Calculated properties

[DFT (r2SCAN)] Y4AsTe3 [#65]: B0 = 66 GPa
[DFT-PBEsol] C14 SrMg2: B0 = 27 GPa
[DFT (r2SCAN)] CdAu2SiO4(111) [#82] (remark: perhaps lowered by a distortion): surface energy σ = 0.23 J/m^2
[DFT (r2SCAN)] Ti2Mn4Al3 [I4/mmm]: magnetic moment per atom = 0.00 μB/atom
[DFT (r2SCAN)] L12 TaIr3 [Pm-3m], (221) surface: surface energy σ = 3.22 J/m^2
[DFT (r2SCAN)] Pb8In15GaO40 [Cm]: magnetic moment per atom = 0.00 μB/atom
[r2SCAN+rVV10] Hg5TeS4 [I-4m2]: magnetic moment per atom = 0.00 μB/atom
[r2SCAN+rVV10] barium lanthanum magnesium oxide BaLa2MgO5 [#140]: shear modulus μ = 64 GPa, Young modulus = 162 GPa
[DFT (r2SCAN)] gold germanide AuGe4 [#68]: magnetic moment per atom = 0.00 μB/atom
[DFT (r2SCAN)] BaS2 [C2/c]: atomic volume = 29.8 Å^3/atom [measured: volume 29.04 Å³/atom (diffraction)]
[DFT (r2SCAN)] Ca2BiVO6 [Cmc21], (130) surface: ionization potential = 5.12 eV
[r2SCAN+rVV10] cobalt tantalum telluride Co2TaTe2 [#62]: formation energy = -0.26 eV atom⁻¹
[hybrid DFT (HSE06)] calcium titanium oxide Ca2Ti3O8 [#12]: theoretical minimum direct band gap = 4.69 eV, D_calc = 3.67 g/cm^3, formation energy ΔEcp relative to the most competing phases = -5 meV per atom
[r2SCAN+rVV10] CuGePTe [R3m]: magnetic moment per atom = 0.00 μB/atom
[r2SCAN+U] strontium yttrium molybdenum fluoride SrY7Mo8F48 [#2]: formation energy = -3.54 eV atom⁻¹
[DFT (r2SCAN)] cesium gallium phosphide CsGaP [#71]: formation energy = -0.49 eV atom⁻¹